{"formula": "B2 CsI", "xc": "RPBE", "C33 [GPa]": 17.0, "C44 [GPa]": 1.3, "C66 [GPa]": 1.3, "experimental value": "C44 6.2 GPa (single crystal, 293 K, ultrasonic)"}
{"formula": "AsI3", "sg": "R-3", "case": "after r2SCAN+rVV10 structural relaxation", "xc": "HLE17", "calculated bandgap [eV]": 2.37, "experimental value": "band gap 2.54 eV (single crystal, linear extrapolation to 0 K)"}
{"formula": "orthorhombic PdS2", "sg": "Pbca", "xc": "OFR2", "formation energy per atom [eV per atom]": -0.33, "experimental value": "formation enthalpy -81.2 kJ/mol, or -0.281 eV/atom (298 K)"}
{"formula": "rocksalt KBr", "xc": "vdW-DF2", "ωTO(Γ) [cm-1]": 116, "experimental value": "zone-centre TO phonon 114 cm⁻¹"}
{"formula": "CaV2O6", "sg": "C2/m", "xc": "PBE0", "remark": "it relaxed far from the starting structure", "calculated Eg^dir [eV]": 5.44}
{"formula": "HgCl", "sg": "I4/mmm", "xc": "revPBE+D3", "a [angstrom]": 4.474, "unit cell dimension c [angstrom]": 11.024, "experimental value": "a = 4.46, c = 10.91 Å (HgCl type)"}
{"formula": "Ti3AlC2", "sg": "P63/mmc", "xc": "PBEsol", "bulk modulus [GPa]": 168, "experimental value": "bulk modulus 165 GPa (295 K)"}
{"formula": "NaLuS2", "sg": "R-3m", "xc": "PBE+D3", "mean atomic volume [Å³ per atom]": 21.0, "experimental value": "volume 21.69 Å³/atom (300 K, diffraction)"}
{"formula": "Hf5Sn3", "sg": "P63/mcm", "xc": "RPBE", "mean atomic volume [Å³ per atom]": 22.7, "experimental value": "volume 21.79 Å³/atom (diffraction)"}
{"formula": "ScAu2", "sg": "I4/mmm", "xc": "PBE", "formation energy per atom [eV per atom]": -0.83, "experimental value": "formation enthalpy -250.2 kJ/mol (high-temperature direct synthesis calorimetry)"}
{"formula": "δ-TiN", "xc": "revPBE+D3", "net magnetic moment μ [μ_B/atom]": 0.00}
{"formula": "Ag2PdO2", "sg": "Immm", "xc": "revTPSS", "formation energy per atom [eV per atom]": -0.16}
{"formula": "alpha-Sn", "xc": "rVV10", "remark": "without LO-TO splitting", "maximum zone-center phonon frequency (no LO-TO splitting) [cm-1]": 170, "experimental value": "Sn (alpha (diamond cubic), Fd-3m): highest zone-centre phonon 196.7 cm⁻¹ (film, 300 K, Raman mapping)"}
{"formula": "Rh2TiSn", "sg": "I4/mmm", "xc": "HSE06", "formation energy per atom [eV per atom]": -0.95}
{"formula": "antifluorite Na2O", "xc": "LDA", "a [angstrom]": 5.405, "experimental value": "a = 5.561 Å (antifluorite)"}
{"formula": "NdGaO3", "sg": "Pnma", "xc": "HSE06", "a [angstrom]": 5.533, "lattice parameter b [angstrom]": 7.712, "unit cell dimension c [angstrom]": 5.415, "experimental value": "a = 5.495, b = 7.687, c = 5.418 Å (diffraction, on the paper's own axes)"}